Crystal; Symmetry; Case; Functional; Result; experiment
θ-tantalum nitride; P-6m2; +2.25% uniaxial strain along [1-100]; GGA-PBE; cell volume per atom 11 Å³/atom; unstrained TaN (P-6m2): volume 10.78 Å³/atom (diffraction)
TiMoC; R3m; -; SevenNet-l3i5 (machine-learned potential); "C44 51.69 GPa; Poisson's ratio (Voigt–Reuss–Hill average) 0.353; isotropic aggregate VP 6.324 km s⁻¹; transverse acoustic velocity vT in polycrystalline form 3.013 km s⁻¹; θD from the mean sound velocity 432.7 K"; -